Simulation summary

Q: What does PBEsol give for FeCr2O4 [Fd-3m] (+2% biaxial strain in the (001) plane) (remark: doubtful)?
A: The mean density of states in a window of roughly ±0.4 eV centred on E$_F$ is 0.453 states/eV per atom and the spin polarization P close to the Fermi level is 88.62 %.

Task: estimate the PBE result for CoCuAl [Pm] (at 2.5 GPa).
Answer: mean density of states in a window of roughly ±0.4 eV centred on E$_F$ 0.819 states/eV per atom, spin polarization P close to the Fermi level -39.48 % and largest on-site spin moment 0.998 Bohr magnetons

Task: estimate the PBE result for lead zirconate titanate 50/50 [Amm2].
Answer: average volume per atom 14.4 Å³/atom

Q: What does LDA give for SmPd2Ga2 [I4/mmm] (+1% biaxial strain in the (110) plane)?
A: The mean density of states in a window of roughly ±0.2 eV centred on E$_F$ is 2.406 states/eV per atom, the spin polarization P close to the Fermi level is 78.62 %, the largest on-site spin moment is 5.462 Bohr magnetons, the strain energy is 1.745 meV per atom and the avg. in-plane stress (+ = tension) is 1.653 GPa.

In experiments on FeNi3 (Pm-3m), the saturation moment per atom is 1.183 μB (magnetic induction).
Task: estimate the PBE result for awaruite (FeNi$_3$).
Answer: net magnetization 1.20 μB per atom

Q: What does PBE give for TaLi$_2$AsO$_6$ [R3] (+1.2% biaxial strain in the (0001) plane)?
A: The average volume per atom is 10.0 Å³/atom.

Q: What does MACE-MPA-0 (machine-learned potential) give for W$_2$SeO$_9$ [Cmmm] (remark: without LO-TO splitting)?
A: The highest phonon wavenumber at q = 0 (without LO–TO splitting) is 884 cm^-1.

In the lab, Si3N4 (beta, P63/m) shows a highest zone-centre phonon of 1045 cm⁻¹ (ceramic, 300 K, micro-Raman).
Task: estimate the GFN1-xTB (tight binding) result for willemite-II Si3N4 [I-43d] (remark: without LO-TO splitting).
Answer: highest phonon wavenumber at q = 0 (without LO–TO splitting) 751 cm^-1

Task: estimate the LDA result for RhRu$_3$N [Pm$\bar{3}$m].
Answer: average volume per atom 12.1 Å³/atom

Experiment gives ZnTe (F-43m) a volume of 28.22 Å³/atom (diffraction).
Q: What does LDA give for zinc telluride [P6$_3$mc]?
A: The average volume per atom is 27.0 Å³/atom.

As measured, unstrained ZrI4 (monoclinic, P2/c) has a density of 4.793 g/cm³.
Q: What does PBE+D3(BJ) give for zirconium(IV) iodide [P2/c] (+2.4% uniaxial strain along [100])?
A: The lattice parameter a is 7.334 Å, the b-axis lattice constant is 8.290 Å, the lattice parameter c is 7.028 Å, the ρ$_{calc}$ is 4.945 g/cc, the avg. NN distance r$_{NN}$ is 2.781 Å and the minimum first-shell distance around Zr is 2.715 Å.

Q: What does PBEsol give for a sheet of gallium monoselenide?
A: The electron affinity χ is 3.78 eV.